First-principles data

* Pb$_{3}$ZrPtSe$_{7}$ (I4mm, no. 107): DFT-PBEsol volume 26.8 A^3/atom
* MnGeO3 (R3c), at 10 GPa: DFT-PBEsol (remark: not the ground state) volume 9.5 A^3/atom [lab value: MnGeO3 (Pbca) at ambient pressure: volume = 12.07 Å³/atom (diffraction)]